Within LDA, orthorhombic CaMgInZn$_2$ (No. 22) is found to have a theoretical band gap of 0.00 eV.
orthorhombic TaTiCo$_4$Al$_4$ (No. 65) was studied in HISS, where its theoretical band gap equals 0.00 eV.
Within HSE06+D3(BJ), trigonal NbWSe$_3$Te (No. 156) is found to have a volume of 20.6 Å³/atom.
Ca3GeO5 (P-43m) was studied in r2SCAN, where its static permittivity equals 11.5.
Within r2SCAN, Pb5S3Se2 (R-3m) (-4.5% uniaxial strain along [0001]) is found to have a theoretical smallest direct gap of 0.564 eV.
Within PBEsol, tetragonal Ca$_2$MoInN (No. 123) is found to have a lowest optical phonon at the zone centre (negative if imaginary) of 38.16 cm⁻¹.
BaZrSi2O7 (C2) was studied in PBE0, where its theoretical smallest direct gap equals 7.051 eV.
K2NaOBr (P4/mmm) was studied in PBEsol (remark: without LO-TO splitting), where its top optical phonon equals 410 cm-1.
T′-La$_2$CuO$_4$ (ε$_{biax}$ = +1% in the (001) plane) was studied in revTPSS, where its density of states within about 0.2 eV of the Fermi level equals 0.135 states/eV per atom.
trigonal Na$_2$PdC$_2$ (No. 164) (uniaxial strain ∥ [0001]: -3.6%, transverse dimensions constant) was studied in HSE06, where its mean distance to the nearest neighbour equals 1.930 Å, its shortest distance from Pd to its first shell of neighbours equals 1.912 Å and its longest distance from Pd to its first shell of neighbours equals 1.912 Å.
Within HSE06, hexagonal Y$_2$O$_2$S (No. 194) is found to have a theoretical band gap of 4.01 eV. Measurements on Y2O2S (P-3m1) find a band gap of 4.6 eV.
Within PET-OMat-S (machine-learned potential), rhombohedral BaSrBiSbO$_6$ (No. 146) is found to have a lowest optical phonon at the zone centre (negative if imaginary) of 90.41 cm⁻¹.